DFT results

* Hf4Nb4C3N (Pm), no spin: r2SCAN computed bandgap 0.00 eV
* Ruddlesden-Popper Cr₂Sr₃O₇ (I4/mmm): r²SCAN+U (remark: the magnetic order is undecided) total magnetic moment per atom 0.00 Bohr magnetons per atom
* Zr4Zn2O (C2/m), (100) surface: r2SCAN surface energy σ 1.57 J/m2
* Sr3Ir2O9 (R-3c): r2SCAN E_form -1.86 eV/atom
* Al₃PdGd₂ (P2₁/m): r2SCAN density ρ 6.60 g/cm3, ΔE vs. competing phases 44 meV atom⁻¹, energy of cohesion 4.49 eV/atom, DOS at the Fermi level 0.51 per eV per atom
* Ti3AlC4 (Pm-3m), interstitial Co: r2SCAN (remark: with the framework broken) interstitial cobalt binding energy -1.86 eV
* NdCo2As2 (I4/mmm): r2SCAN volume per atom 16.5 Å³/atom
* potassium aluminium molybdate (P3̄m1), (0001) slab: band alignment (HSE06, as a correction to r²SCAN+rVV10) HSE06 min(CBO, VBO) vs. CdTe 1.72 eV, hybrid-functional (HSE06) hole barrier ΔE_v from CdTe for the most stable surface 1.72 eV, HSE06 conduction band offset relative to CdTe for the most stable surface 2.11 eV
* AgSbS (Pnma): r2SCAN modulus of elasticity in shear 12 GPa, Young's modulus E 33 GPa
* BaBePO₄F (Cc), (010) slab: HSE06, as a correction to r²SCAN+rVV10 ionization potential from the HSE06 hybrid functional 8.50 eV, electron affinity (EA) from the HSE06 hybrid functional 0.26 eV
* AlCd₂AgTe₄ (I4̄2m): r²SCAN+rVV10 density ρ 5.58 g/cm3, ΔE vs. competing phases 1 meV atom⁻¹, energy of cohesion 2.91 eV/atom
* strontium metagermanate (Pm3̄m), v_Ge⁰ center, at the Ge-rich extreme: r2SCAN ΔE_f 9.08 eV
* NbZr₂B₆ (P6/mmm), (101̄3) slab: r2SCAN work function 4.23 eV
* BaIn (R-3m): r²SCAN+rVV10 modulus of elasticity in shear 10 GPa, Young's modulus E 25 GPa
* Bi₄Sc₅Te (I4/m): r²SCAN+rVV10 crystal elongation from the Wulff construction 1, flatness of the Wulff construction 1, weighted surface energy of the Wulff shape 0.62 J/m2, formation energy ΔE_f for a 5 nm crystallite -0.809 eV/atom, sphericity of the Wulff shape 0.81
* calcite-type indium(III) borate: r²SCAN+rVV10 volume per atom 10.4 Å³/atom; vs experiment: volume 10.36 Å³/atom (296 K, diffraction)
* HfZrOs2 (Fm-3m), (331) surface: r2SCAN work function 3.92 eV
* MgCa₃O₄ (Cmmm), Mnᵢ center: r²SCAN, against HSE06's band edges donor energy level below the bottom of the conduction band 0.98 eV, ionisation energy of the defect's deepest level with respect to the closer band edge 2.21 eV
* Nb₈Ti₈TmLa₇Ba₁₂O₆₀ (P3m1): HSE06 (remark: 4f levels left out) computed bandgap 4.05 eV
* Mg₃Nd₅Ca (P6₃/mcm): r2SCAN density ρ 4.77 g/cm3, ΔE vs. competing phases 71 meV atom⁻¹, DOS at the Fermi level 1.18 per eV per atom
* Pt₃La (Pm3̄m), (210) slab: r2SCAN work function 3.64 eV
* La5AsS4 (I4/mmm): r²SCAN+rVV10 density ρ 5.71 g/cm3, ΔE vs. competing phases 8 meV atom⁻¹, energy of cohesion 5.99 eV/atom, DOS at the Fermi level 0.46 per eV per atom
* In₄La₂Ba₆O₁₅ (Cc): r2SCAN E_form -2.62 eV/atom
* MnP-type chromium(III) phosphide, treated as non-magnetic: r2SCAN density ρ 5.76 g/cm3, energy of cohesion 3.87 eV/atom, DOS at the Fermi level 0.654 per eV per atom; vs experiment: CrP (Pnma): density 5.49 g/cm³ (X-ray)